MACE-MPA-0 (machine-learned potential) run on BaAlAsPO8 (No. 156) finished: mean atomic volume = 14.9 Å^3/atom
DFT-HSE06 run on Co2Ge3O8(110) surface (No. 12), 14.7-Å-thick slab finished: largest on-site spin moment = 2.663 μB
DFT-HSE06 run on Ni6Ga8Al intermetallic (No. 148), (0001) slab, 9.7-Å-thick slab finished: workfunction = 4.33 eV
DFT-PBEsol run on SrMgLaIn (F-43m), (110) surface, 8.4 Å film finished: density of states within about 0.2 eV of the Fermi energy = 0.870 states/eV per atom
DFT-r2SCAN run on In3Ga5As7Sb (No. 6) finished: enthalpy of formation = -0.35 eV per atom
PBEsol+SOC run on Co8NiAg intermetallic (No. 156) finished: density of states within about 0.4 eV of the Fermi energy = 0.935 states/eV per atom, largest on-site spin moment = 1.671 μB, magnitude of the largest atomic orbital magnetic moment = 0.083 μB
DFT-PBEsol run on tantalum aluminum boride (TaAlB) (No. 63), (100) slab, 4.9-Å-thick slab finished: density of states within about 0.2 eV of the Fermi energy = 0.653 states/eV per atom
DFT-r2SCAN run on TaPd intermetallic (No. 129), Ga at the Ta position (Ga_Ta), sublattice concentration 1/16 finished: unit-cell parameter a = 3.270 angstrom, lattice constant c = 6.090 angstrom, average of the 14 shortest interatomic distances from the doping site = 2.952 angstrom, relative change in volume per atom = -0.704 %
DFT-HSE06 run on hafnium oxide (HfO2) (No. 137), vanadium at the Hf position, x_V = 12.5% finished: calculated largest energy gap near the Fermi level = 2.841 eV, calculated highest occupied to lowest unoccupied eigenvalue gap = 2.841 eV, M_tot per cell = 1 μB, largest on-site spin moment = 0.843 μB; vs expt.: undoped HfO2 (amorphous): band gap = 5.7 eV (electron energy loss spectroscopy)
DFT (LDA) run on Al3P2As (P-4m2), neutral Al vacancy (site 4 of 4), 48-atom cell, from the pure elements (remark: doubtful: it includes the strain energy of another functional's geometry) finished: formation energy E_f = 4.14 eV
DFT-r2SCAN run on Y5ScAl4 intermetallic (No. 123) finished: density of states within about 0.2 eV of the Fermi energy = 0.640 states/eV per atom
DFT-PBEsol run on La5YAg4 (P4/mmm) finished: calculated bandgap = 0.00 eV
DFT-PBEsol run on Mo4Pt3Ag intermetallic (No. 35), neutral N at an interstitial site (N_i), simulation box of 32 atoms finished: density of states within about 0.4 eV of the Fermi energy = 0.647 states/eV per atom
DFT (LDA) run on Mg2CdZn3S6 (Cm), Cl substituting for S (next to 2 Cd and 2 Zn), 1 in 12 (remark: doubtful: it includes the strain energy of another functional's geometry) finished: energy of substitution = 1.35 eV
DFT-r2SCAN run on vanadium nickel phosphide (V4Ni2P3) (No. 38), (010) slab, 15.7-Å-thick slab finished: workfunction = 4.12 eV
revTPSS run on orthorhombic LaInO3 (Pnma) (remark: doubtful: it includes the strain energy of another functional's geometry) finished: enthalpy of formation = -2.55 eV per atom
DFT-PBEsol run on potassium sodium phosphide (KNa2P) (No. 225), (110) slab, 12.7-Å-thick slab finished: EA = 2.66 eV
PET-OMat-S (machine-learned potential) run on ZrTiCoPd (P4mm), (110) surface, 4.2 Å film finished: surface energy = 1.40 J m⁻²
GW (G0W0 from r²SCAN) run on Th2S3-type Ti2O3 (Pnma) finished: calculated largest energy gap near the Fermi level = 0.594 eV, calculated highest occupied to lowest unoccupied eigenvalue gap = 0.594 eV; vs expt.: Ti2O3 (corundum, R-3c): band gap = 0.2 eV (optical conductivity)
DFT-r2SCAN run on AuHf intermetallic (No. 129), (001) slab, 12.5-Å-thick slab finished: surface energy = 2.53 J m⁻²
DFT-r2SCAN run on zirconium iron nickel silicide (ZrFeNiSi2) (No. 119), neutral Ni-on-Zr antisite (Ni_Zr), simulation box of 25 atoms finished: density of states within about 0.4 eV of the Fermi energy = 0.572 states/eV per atom
DFT-r2SCAN run on barium copper bismuth arsenide (BaCuBiAs) (No. 129), neutral Bi-site vacancy (V_Bi), 32-atom simulation cell, with respect to the elemental phases (remark: doubtful) finished: formation energy E_f = 0.59 eV
DFT-PBEsol run on Zr2TiCN2 (No. 156) finished: density of states within about 0.4 eV of the Fermi energy = 0.311 states/eV per atom
DFT-PBEsol run on barium scandium ruthenium oxide (Ba2ScRuO6) (No. 225) (remark: not the ground state) finished: density of states within about 0.4 eV of the Fermi energy = 0.289 states/eV per atom, spin polarization near the Fermi level = 36.52 %, largest on-site spin moment = 1.471 μB; vs expt.: ordered moment = 2.04 μB (for Ru, 3 K, neutron powder diffraction)